SrMgH₄ (space group Cmc2₁, no. 36), at p = 6 GPa by HSE06@PBE -> computed lowest direct bandgap 3.953 eV
In₃P₂As (space group P3m1, no. 156), (0001) plane strained biaxially by +1% by PBE0 -> computed lowest direct bandgap 1.814 eV
YSc₂In₂N₅ (space group R3m, no. 160) by AM05 -> computed lowest direct bandgap 1.047 eV
Pb₂HfTiO₆ (space group Pmm2, no. 25) by PBE -> computed lowest direct bandgap 2.347 eV
zincblende ZnS, under biaxial strain of +2% in the (111) plane, other dimensions fixed by PBEsol -> computed lowest direct bandgap 1.843 eV; vs experiment: unstrained ZnS (F-43m): band gap = 3.7 eV (295 K, optical transmission)
SnSSe, 2D sheet, +1.2% in-plane biaxial strain by HSE06 -> computed lowest direct bandgap 2.212 eV
Ba₂BiNbO₆ (space group Amm2, no. 38) by revTPSS -> computed lowest direct bandgap 0.874 eV; vs experiment: Ba2BiNbO6 (double perovskite, R-3): smallest direct gap = 3.24 eV (film, UV-vis transmission and reflection)
4H-SiC (space group P6₃mc, no. 186) by HSE06 -> computed lowest direct bandgap 4.407 eV; vs experiment: SiC (3C, F-43m): smallest direct gap = 6.0 eV (298 K)
InAl₅P₆ (space group Cm, no. 8), ε_[010] = -1%, uniaxial by revPBE -> computed lowest direct bandgap 2.002 eV
baddeleyite-type TiO₂ (space group P2₁/c, no. 14), (001) plane strained biaxially by +1.6% by HSE06 -> computed lowest direct bandgap 3.731 eV; vs experiment: unstrained TiO2 (anatase, I41/amd): smallest direct gap = 3.5 eV
In2AlP3 (space group P3m1), +1.6% uniaxial strain along [0001], other dimensions held by HSE06 -> computed lowest direct bandgap 1.745 eV
MgAl₂SnO₆ (space group R32, no. 155), at p = 12 GPa by HSE06@PBE -> computed lowest direct bandgap 3.489 eV
SnSi₁₁ (space group P4̄m2, no. 115), (001) plane strained biaxially by +2% by GFN1-xTB (tight binding) -> computed lowest direct bandgap 0.371 eV
InGaAlN₃ (space group Cc, no. 9) by PBE+D3(BJ) -> computed lowest direct bandgap 1.773 eV
HfPtS2Se2, sheet, +1.6% biaxial strain in its plane by PBE0@PBE -> computed lowest direct bandgap 2.492 eV
AlBN₂ (space group P3m1, no. 156) by HSE06@PBE -> computed lowest direct bandgap 6.513 eV